Calculated properties

At the GW (G0W0@PBE) level, MgZnAsI (P3m1) shows a calculated Eg^dir of 1.423 eV.
At the GW (G0W0@PBE) level, Si3GeO8 (C2) (+3.38% shear, axes [010] and [001]) shows a calculated Eg^dir of 8.051 eV.
At the HSE06@PBE level, HAlO2 (Cmc21) (+0.8% biaxial strain in the (010) plane) shows a calculated Eg^dir of 7.183 eV.
At the HSE06@PBE level, PbZnS2 (P3m1) shows a calculated Eg^dir of 2.127 eV.
According to GGA-PBEsol, NaLiCu2Se2 (Immm) has a calculated Eg^dir of 0.792 eV.
According to DFT-LDA, Cd2SSe (P3m1) (+0.75% [0001] uniaxial strain) has a calculated Eg^dir of 0.376 eV.
At the GW (G0W0@PBEsol) level, SnSiO4 (Cmmm) shows a calculated Eg^dir of 4.167 eV.
According to DFT-LDA, HfTiO4 (Pmmm) (+6.75% shear strain between [100] and [010]) has a calculated Eg^dir of 1.774 eV.
According to WC, SrZrO3 (Imma) has a calculated Eg^dir of 3.635 eV.
According to HSE06 hybrid DFT, TiP2S6 (Fdd2) has a calculated Eg^dir of 2.458 eV.
According to GGA-PBE, Mg2Cd4ZnSe7 (R3m) (uniaxial ε_[0001] = +3%, ε⊥ = 0) has a calculated Eg^dir of 0.983 eV.
According to r2SCAN meta-GGA, InGa2Al3N6 (P3m1) has a calculated Eg^dir of 1.759 eV.
At the SCAN level, BaTi2SnO6 (P4/mmm) (lattice parameters set to SrTi2SnO6 values) shows a calculated Eg^dir of 1.790 eV.
According to HSE06@PBE, LiSbO3 (R-3) (-4.5% equibiaxial strain in (11-20)) has a calculated Eg^dir of 4.670 eV.
At the DFT-LDA level, SmSI-type HfNCl shows a calculated Eg^dir of 2.460 eV. As measured, it has a smallest direct gap of 4.0 eV (powder, optical spectroscopy).
According to HSE06@PBE, Zn3TeO6 (R3) (biaxially strained by -3.6% in the (0001) plane, cell otherwise fixed) has a calculated Eg^dir of 3.540 eV.
According to HSE06 hybrid DFT, ZrGeO4 (I-4m2) has a calculated Eg^dir of 4.843 eV.
According to HSE06@PBE, TeI2 (P42/mnm) (pressurized to 0.5 GPa) has a calculated Eg^dir of 1.307 eV.
At the r2SCAN meta-GGA level, Cs3La3Si2Cl4 (Cc) shows a calculated Eg^dir of 0.963 eV.
According to HSE06@PBE, Cd3HgZn2S6 (Cm) has a calculated Eg^dir of 1.882 eV.
According to GGA-PBEsol, cubic perovskite BaTiO3 (+1% equibiaxial strain in (001)) has a calculated Eg^dir of 1.795 eV. In the lab, unstrained BaTiO3 (Pm-3m) shows a band gap of 3.41 eV (thermal gap from high-temperature equilibrium conductivity (above 600 C), conductivity minimum vs PO2).
At the HSE03 level, Cu4TiS4 (I-42m) (pressurized to 5 GPa) shows a calculated Eg^dir of 2.562 eV.
According to HSE06+D3(BJ), LaNaO2 (R-3m) (pressurized to 10 GPa) has a calculated Eg^dir of 3.828 eV.
According to GGA-PBE, 2H-GaAs has a calculated Eg^dir of 0.389 eV. In the lab, GaAs (zincblende, F-43m) shows a band gap of 1.42 eV (300 K, spectroscopic ellipsometry).